We ran MACE-MPA-0 (machine-learned potential) on hexagonal AuZn3 in P-6m2 and found that its volume is 15.9 Å³ per atom. In the lab, AuZn3 (Pm-3n) shows a volume of 15.43 Å³/atom (diffraction).
When C in Fd-3m (+1.8% shear strain between [110] and [001]) is calculated with GGA-PBEsol, the energy relative to the unstrained structure is 3.273 meV per atom and the σ_shear is 10.38 GPa.
We ran vdW-DF-C09 on orthorhombic Hf3Zr2CN4 in Immm ((001) plane strained biaxially by +2.4%) and found that its DOS near EF (about ±0.2 eV) is 0.285 states/eV per atom.
When NaLaTi2O6 in I-42m is calculated with GGA-PBE, the E_form is -3.05 eV/atom.
We ran r²SCAN on rhombohedral Sn4PbS3Te2 in R3m and found that its E_form is -0.39 eV/atom.
We ran HSE03 on orthorhombic ordered Mg0.8Hg0.2O in Immm and found that its theoretical bandgap is 1.94 eV.
We ran GGA-PBEsol on AgCrF3 in I4/mcm (no spin) and found that its lattice parameter along the a axis is 5.528 Å, its c is 7.818 Å, its volumetric mass density is 6.029 g/cc and its mean NN distance is 2.091 Å.
We ran SevenNet-0 (machine-learned potential) on tetragonal Sn2PbSi5 in P-42m and found that its K0 is 57 GPa.